DFT results

Bi1 Cs1 Fe2 O5 in P4/mmm | r2SCAN+rVV10 | enthalpy of formation -1.6 eV per atom
Cr1 Mn1 O6 Sb1 in P4_2nm | r2SCAN+U | enthalpy of formation -1.9 eV per atom
Li1 Mn4 O8 in I4_1/a | r2SCAN+U | enthalpy of formation -1.9 eV per atom
B1 C1 Li1 in P-6m2 | DFT (PBE) | enthalpy of formation -0.4 eV per atom
YbMgAg in Pnma | DFT (PBE) | enthalpy of formation -0.3 eV per atom
SrLaMg2 in Fm-3m | DFT (PBE) | enthalpy of formation -0.1 eV per atom
Ni2In-type BaH2 | r2SCAN meta-GGA | enthalpy of formation -0.6 eV per atom [measured: BaH2 (Pnma): formation enthalpy = -179 kJ/mol (at 298 K, by solution calorimetry)]
Li1 Ni1 O2 in C2/c | HSE06 hybrid DFT | enthalpy of formation -1.5 eV per atom [measured: Li1 Ni1 O2 (R-3m): formation enthalpy = -593.2 kJ/mol (powder, 298 K, high-temperature oxide melt drop solution calorimetry)]
Al2 As2 Cs2 O7 in Imm2 | r2SCAN+rVV10 | enthalpy of formation -2.4 eV per atom
LiHf2N3 in Cmcm | r2SCAN meta-GGA | enthalpy of formation -1.7 eV per atom
As1 Ge1 La2 in Cmcm | r2SCAN+rVV10 | enthalpy of formation -1.4 eV per atom
NaCaIr in F-43m | r2SCAN meta-GGA | enthalpy of formation 0.3 eV per atom
Br4 Cl2 Mg3 in Imma | r2SCAN+rVV10 | enthalpy of formation -1.9 eV per atom
TlLaBr4 in R-3m | r2SCAN meta-GGA | enthalpy of formation -1.8 eV per atom
Cd1 F5 Tl3 in P4/nmm | r2SCAN+rVV10 | enthalpy of formation -2.1 eV per atom
GdPt2Al in Pnma | r2SCAN meta-GGA | enthalpy of formation -1.2 eV per atom